Simulation summary

Al2BaO8V2 (P-3)
functional: SCAN
computed Eg: 0.0 eV

CaNO2Ta (I4/mcm)
functional: sX-LDA
computed Eg: 1.9 eV
experiment: CaNO2Ta (alloy, Pnma): band gap = 2.6 eV

ordered Sc0.25In0.75N (P-43m)
functional: RS-DDH
computed Eg: 2.0 eV

PbTh (R-3m)
functional: HSE06
computed Eg: 0.0 eV

C16F8I2 (P21/c), at 4 GPa
functional: DD-r²SCANH
computed Eg: 3.5 eV

CGeSn8 (R3m), at 1.5 GPa
functional: r2SCAN
computed Eg: 0.0 eV

In3Al2PSb4 (C2)
functional: r²SCAN50
computed Eg: 3.1 eV

body-centered cubic V, uniaxially strained by +1.5% along [111]
functional: LDA
computed Eg: 0.0 eV
experiment: unstrained V (Im-3m): band gap = 0 eV (a metal, no gap)